compound; symmetry; case; method; result; observed
RbLaSn2O6; P4/mmm; +1.5% biaxial strain in the (100) plane; r²SCAN+D3(BJ); calculated band gap 1.83 eV; -
trigonal LaAl2Ge2; P-3m1, No. 164; biaxial ε∥ = -0.75%, (0001) plane; PBE+SOC; calculated band gap 0.00 eV; unstrained LaAl2Ge2 (P-3m1): band gap = 0 eV (a metal, no gap)
hexagonal BaGeO3; P63/mmc, No. 194; -; GGA-PBEsol; "lattice constant a 5.712 Å; lattice constant c 4.919 Å; density 6.163 g/cm³; mean distance to the nearest neighbour 2.107 Å; shortest distance from Ba to another atom 2.862 Å"; BaGeO3 (hexagonal): density = 4.73 g/cm³
orthorhombic AuCuSn8; C222, No. 21; -1% uniaxial strain parallel to [010]; SevenNet-0 (machine-learned potential); volume 25.4 Å³ per atom; -